DFT results

Q: What does GGA-PBEsol give for FeNi2Pt [P4/mmm]?
A: The density is 12.80 g/cm³, the mean distance to the nearest neighbour is 2.564 Å, the mean distance from Ni to its 12 nearest neighbours is 2.566 Å and the mean distance from Pt to its 12 nearest neighbours is 2.566 Å.

Q: What does PET-OMat-S (machine-learned potential) give for the (001) surface of Fe [Fm-3m] (3.4 Å film)?
A: The surface energy is 2.4 J/m2.
In the lab, Fe (α (bcc), Im-3m) shows a mean surface energy of 2.2 J/m².

Q: What does GGA-PBEsol give for CoNiCu [#44]?
A: The formation energy is 0.1 eV/atom.

Q: What does DFT-LDA give for a C49 titanium disilicide(100) slab (t$_{film}$ = 7.1 Å)?
A: The density of states within about 0.2 eV of the Fermi level is 0.584 states/eV per atom.

Q: What does PET-MAD-S 1.6 (machine-learned potential) give for SnSi5C6 [P3m1]?
A: The shear modulus (Hill average) is 150.7 GPa, the Young's modulus (Hill average) is 359.8 GPa, the elastic constant C11 is 414.1 GPa, the elastic constant C12 is 105.0 GPa, the elastic constant C13 is 61.05 GPa and the elastic constant C33 is 479.1 GPa.

Task: estimate the r2SCAN meta-GGA result for antimony substituting for germanium (site 2 of 3) in Ge$_{3}$Si$_{3}$N$_{8}$ [#6] (substitution level 1/6).
Answer: calculated widest gap near the Fermi level 2.349 eV and calculated gap between filled and empty levels 0.000 eV

Task: estimate the DFT-LDA result for a CuZr$_{2}$(110) slab [#139] (t$_{film}$ = 11.3 Å).
Answer: calculated band gap 0.0 eV
Measurements on bulk CuZr2 (I4/mmm) find a band gap of 0 eV (a metal, no gap).

Task: estimate the revTPSS result for FeCo$_{6}$ [#148].
Answer: magnetic moment 1.8 μB/atom

Q: What does r2SCAN meta-GGA give for the (100) surface of monoclinic InGaO3 [C2/m] (12.7 Å film)?
A: The ionization potential is 6.9 eV.

Q: What does r²SCAN+rVV10 give for the (001) facet of stishovite (silica) [#136] (t$_{film}$ = 4.0 Å)?
A: The electron affinity is 4.5 eV.
Experiment gives SiO2 (amorphous) an electron affinity of 0.9 eV (298 K).

Q: What does PBE+D3(BJ) give for the neutral carbon vacancy in LiCH$_{3}$S$_{3}$ [#33] (calculated in a cell of 64 atoms) (remark: doubtful: the result may have an error that comes from the set-up or the analysis)?
A: The mean outward shift of the defect site's first shell of neighbours is -1.014 Å.

Q: What does GGA-PBEsol give for SnPbCr$_{2}$O$_{8}$ [#71]?
A: The magnetic moment is 0.3 μB/atom.

Q: What does GGA-PBE give for MnP-type nickel monosilicide [#62] (remark: doubtful: it includes the strain energy of another functional's geometry)?
A: The formation energy is -0.5 eV/atom.
In experiments on it, the formation enthalpy is -0.447 eV/atom.

Task: estimate the WC result for a GeSnC$_{2}$(11$\bar{2}$0) slab [#160] (t$_{film}$ = 5.1 Å) (remark: doubtful: it includes the strain energy of another functional's geometry).
Answer: surface energy 1.0 J/m2

Task: estimate the PET-OMAD-S (machine-learned potential) result for Sr$_{6}$Ca$_{3}$La$_{5}$ [#6].
Answer: highest zone-centre vibration of the computed cell 163.1 cm⁻¹ and energy of mixing from Sr3Ca4 and Sr3La4 in the R3m structure 63.93 meV/atom

Task: estimate the PBE+SOC result for the (001) facet of Au (gold) (t$_{film}$ = 6.1 Å).
Answer: calculated band gap 0.0 eV
Measurements on bulk Au (Fm-3m) find a band gap of 0 eV (a metal, no gap).

Task: estimate the GGA-PBE result for a (0001) film of Zn (about 7 Å thick).
Answer: work function 4.2 eV

Q: What does DFT-LDA give for a slab cut parallel to the (001) plane of WMo$_{2}$ (roughly 13 Å in thickness, a {110} face of the cubic parent, outermost molybdenum substituted with ruthenium)?
A: The density of states within about 0.2 eV of the Fermi level is 1.141 states/eV per atom.

Q: What does GGA-PBEsol give for a fluorite-type strontium fluoride(311) slab (t$_{film}$ = 13.9 Å) (remark: doubtful: the cell's symmetry or starting geometry may have kept it from a lower structure)?
A: The surface energy is 0.9 J/m2.
In experiments on SrF2 (fluorite, Fm-3m), the surface energy is 0.42 J/m² (controlled cleavage).

Q: What does GGA-PBE give for a beta-sodium disulfide(11$\bar{2}$0) slab [#194] (t$_{film}$ = 6.8 Å)?
A: The electron affinity is 2.9 eV.

Task: estimate the r²SCAN+D3(BJ) result for the (100) surface of Sr2ZrTiO6 [I4/m] (8.4 Å film).
Answer: calculated smallest direct gap 3.405 eV

Task: estimate the RPBE+D3 result for a 2D slab of In$_{4}$Se$_{3}$S [#31] (1-layer) (remark: doubtful).
Answer: ionization potential 5.9 eV

Q: What does GGA-PBE give for the (11-20) surface of GdInN2 [R-3m] (5.2 Å film)?
A: The work function is 3.5 eV.

Q: What does B3LYP give for tantalum substituting for tungsten (site 2 of 2) in MgZnW$_{2}$O$_{8}$ [#3] (substitution level 1/4)?
A: The calculated gap between filled and empty levels is 0.000 eV, the net spin moment of the cell is 1 μB and the largest spin moment on one atom is 0.150 μB.

Task: estimate the GGA-PBE result for a neutral Te-on-Se antisite in SnGeSeTe [R3m] (28-atom cell, from the pure elements) (remark: doubtful).
Answer: formation energy 0.4 eV

Task: estimate the AM05 result for a zinc substitutional (site 1 of 2) in 4H-copper [#194] (25% Zn substitution).
Answer: density of states within about 0.4 eV of the Fermi level 0.279 states/eV per atom

Task: estimate the r2SCAN meta-GGA result for a neutral Al vacancy in CuAlSiSe4 [I-4] (35-atom cell, from the pure elements) (remark: doubtful: it includes the strain energy of another functional's geometry).
Answer: formation energy 4.2 eV

Q: What does PW91 give for a sheet of 2H-WS2 [P63/mmc] (2 layers)?
A: The calculated band gap is 1.4 eV.
Experimentally, WS2 (single layer 1H, P63/mmc) has a band gap of 2.4 eV (monolayer, film).

Q: What does MACE-MPA-0 (machine-learned potential) give for the neutral oxygen vacancy (site 3 of 6) in MgCd$_{3}$Zn$_{2}$O$_{6}$ [#156] (36-atom host supercell, chemical potentials taken from the elemental phases)?
A: The formation energy is 3.6 eV.

Q: What does r2SCAN meta-GGA give for the neutral vanadium vacancy in CsVBr$_{3}$ [#194] (calculated in a cell of 30 atoms) (remark: not the ground state)?
A: The net spin moment of the cell is 13 μB and the largest spin moment on one atom is 2.416 μB.

Q: What does r2SCAN meta-GGA give for a 2D slab of Janus PtSSe (N = 2 layers) (remark: doubtful)?
A: The electron affinity is 5.5 eV.

Task: estimate the rev-vdW-DF2 result for a 2D slab of Hf$_{3}$S$_{4}$Se$_{2}$ [#12] (N = 2 layers).
Answer: electron affinity 5.3 eV